Compound  Symmetry  Case  Theory  Remark  Total magnetic moment per atom [μ_B/atom]  observed
cadmium manganese selenide CdMn3Se4  P3m1, trigonal  (0001) biaxial strain, ε∥ = +2.4%, ε⊥ = 0  optB86b-vdW+U  -  1.9  -
GdPd3 intermetallic  Pm-3m, cubic  -  GGA-PBE  -  1.8  saturation moment per atom 1.75 μB (cubic AuCu3 type, 1.8 K, isothermal magnetisation)
Fe2CoNi intermetallic  P4/mmm, tetragonal  -  rSCAN  -  2.1  -
Ti2Nb3CrN6  P3m1  +1% uniaxial strain along [11-20]  WC  -  0.2  -
Cu3CrMn2O6  C2/m  -  r²SCAN  -  0.9  -
chromium vanadium sulfide CrVS4  P-6m2, hexagonal  [11-20]–[0001] shear strain: +6.75%  LDA  -  0.0  -
RuCo5 intermetallic  P2/m, monoclinic  -  r²SCAN  -  1.7  -
VFe6Co5 intermetallic  Cmmm, orthorhombic  [100]–[010] shear strain: +2.25%  WC  doubtful  1.9  -
cadmium manganese telluride CdMn3Te4  P-3m1, trigonal  spin-polarized, FM  GGA-PBE  -  1.6  -
manganese gallium aluminum boride Mn4GaAlB4  C2/m, monoclinic  +0.5% biaxial strain parallel to (010)  GGA-PBE  -  0.2  -
LiMg6MnO8  P4/mmm  -  GGA-PBE  -  0.2  -
NiPd intermetallic  R-3m, rhombohedral  -  GGA-PBE  -  0.5  -